Computed values

## CoFe₂Pt (No. 123), keeping the RuFe₂Pt lattice
DFT (PBE) results
net spin moment: 0.0 μB/atom

## AgFeCrF₆ (No. 102)
DFT (r2SCAN) results
net spin moment: 0.8 μB/atom

## ScMn₆Sn₄Ge₂ (No. 191)
SCAN results
net spin moment: 1.1 μB/atom

## NiWO₄ (No. 65), (001)-layered antiferromagnetic order
rev-vdW-DF2 results
net spin moment: 0.0 μB/atom

## KLiMn₃O₆ (No. 5), at 12 GPa
DFT (r2SCAN) results
net spin moment: 0.3 μB/atom

## SnZrReSe₆ (No. 156)
rev-vdW-DF2 results
net spin moment: 0.1 μB/atom

## Cr₃MnSe₄ (No. 10)
DFT (PBEsol) results
net spin moment: 0.1 μB/atom

## Na₂MnOF₄ (No. 36)
DFT (r2SCAN) results
net spin moment: 0.4 μB/atom

## Fe₃Co₃Si₂ (No. 160), (0001) in-plane biaxial strain of -1%
DFT (LDA) results
net spin moment: 1.2 μB/atom
measured: unstrained Fe1.5Co1.5Si (alloy, Fm-3m): saturation moment per atom 1.405 μB (1.8 K, SQUID magnetometry)

## GdFe₂Sb₂ (No. 139)
DFT (PBE) results
net spin moment: 2.5 μB/atom

## LaVO3 (Pnma), -1% biaxial strain in the (001) plane
DFT (PBEsol) results
net spin moment: 0.4 μB/atom

## Fe₈Co₇Ni (No. 123), (001) in-plane biaxial strain of -1%
DFT (PBE) results
net spin moment: 2.2 μB/atom

## LaBa3Ru2O9 (P63/mmc)
DFT (PBE) results
net spin moment: 0.2 μB/atom

## MnSnNP (No. 156)
DFT (PBE) results
net spin moment: 0.5 μB/atom

## InFeO₃ (No. 167)
DFT (PBE) results
net spin moment: 0.5 μB/atom

## Li₂VSe₂ (No. 115)
DFT (PBE) results
net spin moment: 0.6 μB/atom

## Fe₅Pt₂Ni₄Ag (No. 25), shear strain of +2.25% between the [010] and [001] directions
TPSS results
net spin moment: 1.4 μB/atom

## InLiMn₂O₄ (No. 25)
rSCAN results
net spin moment: 1.2 μB/atom

## beta-TiBr₃ (No. 193)
PBE+D3(BJ) results
net spin moment: 0.1 μB/atom

## FeCoNi (No. 107), (100) in-plane biaxial strain of -2%
DFT (r2SCAN) results
net spin moment: 1.8 μB/atom
measured: unstrained Fe0.333Co0.333Ni0.333 (alloy, Fm-3m): saturation moment per atom 1.702 μB (5 K, SQUID magnetometry)

## hexagonal MnTe, under uniaxial strain of -1% in the [11̄00] direction
DFT (PBEsol) results
net spin moment: 0.0 μB/atom

## Cu₂NiSe₃ (No. 187), at 4.5 GPa
DFT (PBEsol) results
remark: doubtful: the smearing may have much effect on the result
net spin moment: 0.0 μB/atom

## VPtSSe3 (P3m1), +1.6% biaxial strain in the (0001) plane
DFT (LDA) results
net spin moment: 0.2 μB/atom

## La2NiO4 (Fmmm), +4.5% shear strain between [110] and [001]
DFT (PBE) results
net spin moment: 0.0 μB/atom

## IrCo₃ (No. 221)
AM05 results
net spin moment: 1.0 μB/atom

## VNiSi (No. 216)
DFT (LDA) results
net spin moment: 0.3 μB/atom

## hexagonal close-packed Ni
DFT (PBEsol) results
net spin moment: 0.6 μB/atom
measured: Ni (Fm-3m): saturation moment per atom 0.6 μB (bulk value)

## Sr₃Fe₂O₅Br₂ (No. 139)
DFT (r2SCAN) results
net spin moment: 0.8 μB/atom

## Pt₃Ni (No. 221), keeping the Fe₃Ni lattice
DFT (PBEsol) results
net spin moment: 0.1 μB/atom

## Fe₃CoPdNi (No. 8), under uniaxial strain of +1.2% in the [001] direction
DFT (PBEsol) results
net spin moment: 1.7 μB/atom

## SrNi₅ (No. 191), keeping the LaNi₅ lattice
DFT (PBE) results
net spin moment: 0.3 μB/atom

## Ca₃Fe₂W₂O₁₂ (No. 6)
DFT (r2SCAN) results
net spin moment: 0.0 μB/atom